Computed values

## NaCl-type CdSe
r2SCAN meta-GGA results
bulk modulus: 70 GPa
observed: bulk modulus = 74 GPa (6-coordinate, high-pressure phase)

## AlSe (R3m)
r2SCAN+rVV10 results
bulk modulus: 31 GPa

## AlB2-type ScB2
r2SCAN meta-GGA results
bulk modulus: 196 GPa
observed: bulk modulus = 196 GPa (powder, high-pressure X-ray diffraction)

## Mn2Sn3O8 (C2/m)
r2SCAN+U results
bulk modulus: 131 GPa

## Ce2Ru2In (Cmmm)
r2SCAN meta-GGA results
bulk modulus: 99 GPa

## Y2OS2 (C2/m)
r2SCAN meta-GGA results
bulk modulus: 67 GPa

## LiCr2Mo3O12 (P21/c)
r2SCAN+U results
bulk modulus: 37 GPa

## Sc2OTe2 (C2/m)
r2SCAN meta-GGA results
bulk modulus: 51 GPa